Formula  Symmetry  Case  experiment  Method  Remark  Result
hcp zinc metal  P63/mmc, #194  -  shear modulus = 43 GPa (293 K), Young's modulus = 104.5 GPa (298 K, commercially pure), Poisson's ratio = 0.25 (rolled), C11 = 161 GPa (hcp), C12 = 34.2 GPa (single crystal, 298 K, adiabatic), C13 = 51.7 GPa (single crystal)  optB86b-vdW  -  isotropic shear modulus 40.5 GPa; isotropic Young's modulus 102 GPa; isotropic Poisson's ratio 0.260; elastic constant C11 189 GPa; elastic constant C12 52.7 GPa; elastic constant C13 49.1 GPa
alpha-arsenic  -  -  a = 3.76, c = 10.548 Å (α (metallic, rhombohedral), 299 K)  HSEsol  it relaxed far from the starting structure  lattice constant a 3.544 Å; lattice constant c 14.959 Å
2D layered perovskite caesium antimony iodide  -  -  -  r2SCAN  -  energy of formation -1.0 eV/atom
bixbyite lutetium sesquioxide  -  -  bulk modulus = 139 GPa (293 K)  r2SCAN+D4  -  bulk modulus 165 GPa
SnF4 (stannic fluoride)  I4/mmm, #139  -  -  MS2  -  theoretical band gap 3.7 eV
Ca5(BO3)3F  Cm  -  a = 8.129, b = 16.051, c = 3.539 Å (diffraction structure determination, on the paper's own axes)  RPBE  -  lattice constant a 8.281 Å; lattice constant b 16.437 Å; lattice constant c 3.627 Å; cell angle β 100.94 degrees
Cs2TeI6  Fm-3m  -  a = 11.7 Å  AM05  -  lattice constant a 11.963 Å
Sr(NO3)2 (strontium dinitrate)  Pa-3, #205  -  C44 = 14.6 GPa (single crystal, 293 K, ultrasonic)  r2SCAN0  -  elastic constant C33 48.1 GPa; elastic constant C44 19.0 GPa; elastic constant C66 19.0 GPa
PbO (plumbous oxide)  P4/nmm, #129  after r2SCAN+rVV10 structural relaxation  -  r2SCAN  -  electronic permittivity 6.03
TmPO4 (thulium(III) phosphate)  I41/amd, #141  -  volume = 11.62 Å³/atom (diffraction)  optB88-vdW  -  volume 12 Å³/atom
K2Hg3Sn2S8  Aea2  -  volume = 27.20 Å³/atom (293 K, diffraction)  MS2  -  volume 28 Å³/atom
omeiite (OsAs2)  Pnnm, #58  -  a = 5.412, b = 6.19, c = 3.013 Å (on the paper's own axes)  PBE0  -  lattice constant a 5.404 Å; lattice constant b 6.191 Å; lattice constant c 3.008 Å
RuIn3  P42/mnm  -  -  PBEsol  -  theoretical band gap 0.2 eV
Mg3Al2Si3O12 garnet  -  -  band gap = 8.7 eV (pyrope, 300 K, normal-incidence specular reflectance)  r2SCAN  -  theoretical least direct gap 6.11 eV
hexagonal tungsten monocarbide  P-6m2, #187  -  C33 = 972 GPa (single crystal, ultrasonic pulse-echo), C44 = 328 GPa (single crystal, ultrasonic pulse-echo)  r2SCAN  -  elastic constant C33 1002 GPa; elastic constant C44 317 GPa; elastic constant C66 248 GPa
ceria (ceric oxide)  Fm-3m, #225  -  a = 5.41 Å (fluorite, X-ray diffraction)  PBE+D3  -  lattice constant a 5.433 Å
KV2O4(IO3)3  Ima2, #46  -  -  vdW-DF-cx  -  energy of formation -1.3 eV/atom
K2CuNbS4  Fddd  -  volume = 26.50 Å³/atom (diffraction)  HSE06  -  volume 27 Å³/atom
Li2SiO3 (dilithium metasilicate)  Cmc21, #36  -  volume = 9.84 Å³/atom (diffraction)  r2SCAN+rVV10  -  volume 10 Å³/atom
LaCuOS  P4/nmm  -  band gap = 3.1 eV (298 K)  HSE06+D3  -  theoretical least direct gap 2.88 eV
KSi2P3  C2/c, #15  -  -  B3LYP  -  theoretical least direct gap 2.33 eV
NbFeSb (niobium iron antimonide)  F-43m, #216  -  -  vdW-DF3-opt2  -  volume 17 Å³/atom
ErVO4 (erbium vanadate)  I41/amd, #141  -  volume = 13.17 Å³/atom (diffraction)  r2SCAN+rVV10  -  volume 13 Å³/atom
MgB4  Pnma  -  formation enthalpy = -105.1 kJ/mol (298 K)  r2SCAN-L  -  energy of formation -0.2 eV/atom
cubic RbBH4  F-43m  -  -  r2SCAN  -  lattice constant a 6.932 Å
Nb5Ge3  I4/mcm  -  -  r2SCAN  -  volume 17 Å³/atom
Rb5Li6B11O22  C2, #5  using the r²SCAN-relaxed structure  -  HSE06 with spin-orbit coupling  -  theoretical band gap 6.1 eV
CdCl2-type nickelous iodide  R-3m, #166  -  -  r2SCAN+D3  -  volume 29 Å³/atom
tellurantimony (diantimony tritelluride)  -  after r2SCAN+rVV10 structural relaxation  refractive index = 9 (trigonal)  r2SCAN  on the structure from r²SCAN+rVV10, of the electrons alone, at long wavelengths  refractive index 6.18; birefringence 1.62
B2 CoAl  Pm-3m  -  -  r2SCANh  -  volume 12 Å³/atom
MgIn2S4  Imma  on the r2SCAN structure  -  an optimally tuned hybrid with spin-orbit coupling  -  theoretical band gap 2.4 eV
cubic mercury difluoride  -  -  volume = 14.17 Å³/atom (diffraction)  r2SCAN-L  -  volume 14 Å³/atom